DFT results

1. trigonal Co₇Ni₂Cu (P3m1), external pressure of 12 GPa: SevenNet-l3i5 (machine-learned potential) volume 10 Å^3/atom
2. C10H10Cl4N2Zn (P21/c): r2SCAN+D3(BJ) heat of formation -0.4 eV per atom
3. tetragonal ZrGaNi₆ (P4/mmm): HSE06 theoretical band-gap energy 0.0 eV
4. monoclinic C₅FeO₅ (C2/c), external pressure of 4 GPa: N12-SX theoretical lowest direct band-gap energy E_dir 4.743 eV
5. Nb₂AlC MAX phase (P6₃/mmc), [11̄00]–[112̄0] shear strain: +2.4%: WC theoretical band-gap energy 0.0 eV [expt.: unstrained Nb2AlC (P63/mmc): band gap = 0 eV (a metal, no gap)]
6. triclinic In₄Hf₂SiO₁₂ (P1): HSE06 theoretical lowest direct band-gap energy E_dir 4.139 eV
7. monoclinic Sr₃Mg₂P₄ (C2/m): HSE06 theoretical band-gap energy 0.5 eV
8. hexagonal Mn₂Ge (P6₃/mmc), ε_biax = +2.25% in the (0001) plane: optPBE-vdW average DOS within approximately ±0.2 eV of the Fermi level 0.960 states/eV per atom, spin polarization near the Fermi level -11.99 %, largest local magnetic moment (spin contribution) 2.328 μB
9. BaGaGeF (P4/nmm): PET-MAD-S 1.6 (machine-learned potential) volume 22 Å^3/atom
10. Cs5AuAs2 (R-3m): MN15-L harmonic average of the effective mass of holes over crystal directions 0.724 m_0
11. tetragonal Nb₂Co₃NiSi₄ (P4̄m2): LDA average DOS within approximately ±0.2 eV of the Fermi level 0.598 states/eV per atom, polycrystalline shear modulus in the Voigt-Reuss-Hill approximation 110.1 GPa, VRH Young's modulus 285.0 GPa, c11 349.2 GPa, c12 165.1 GPa, c13 166.3 GPa
12. rhombohedral Ga₃AlN₃P (R3m): GW (G0W0@HSE06) theoretical band-gap energy 1.3 eV
13. orthorhombic Zr₂BC (Cmcm), lattice fixed to that of Zr₂BN: PBEsol K0 244 GPa
14. monoclinic MgCuF₆ (C2/m): PBEsol+DMFT theoretical band-gap energy 0.0 eV
15. rhombohedral BaZnGe₂O₆ (R3̄): MACE-MPA-0 (machine-learned potential) softest optical mode frequency at q = 0 (negative if unstable) 60.99 1/cm
16. triclinic Zn₂Sn₂HgTe₅ (P1): PBEsol volume 30 Å^3/atom
17. SnSi8C (R3m): PET-MAD-S 1.6 (machine-learned potential) c44 45.59 GPa, Hill-averaged Poisson ratio 0.270, HV (empirical estimate) 7.216 GPa, longitudinal sound velocity vl (polycrystalline) 7.057 km/s, shear sound speed (polycrystalline) 3.960 km/s, ΘD (elastic) 488.6 K
18. tetragonal Hf₄Pd₂AgAu₅ (I4mm), I4mm atomic arrangement with 40% mixed pairs: r²SCAN heat of formation -0.7 eV per atom
19. Hf4Zr4Mo3WIr4 (P-43m), +3% biaxial strain in the (001) plane, other dimensions held: AM05 average DOS within approximately ±0.4 eV of the Fermi level 0.903 states/eV per atom
20. monoclinic Ga₄SeS₃ (Pm): MACE-MPA-0+D3(BJ) (machine-learned potential) volume 23 Å^3/atom
21. C2H2N2O (Pnma), at 4 GPa: GW (G0W0@HSE06) theoretical band-gap energy 7.1 eV
22. monoclinic Ga₈AsP₃Sb₄ (C2): PBEsol heat of formation -0.2 eV per atom
23. trigonal Sr₃Mg₂Li₂As₄ (P3̄m1): PET-OMat-S+D3(BJ) (machine-learned potential) softest optical mode frequency at q = 0 (negative if unstable) 62.76 1/cm
24. InSe (P63mc): rVV10 polycrystalline shear modulus in the Voigt-Reuss-Hill approximation 13.32 GPa, VRH Young's modulus 34.51 GPa, c11 58.74 GPa, c12 20.72 GPa, c13 15.23 GPa, c33 39.42 GPa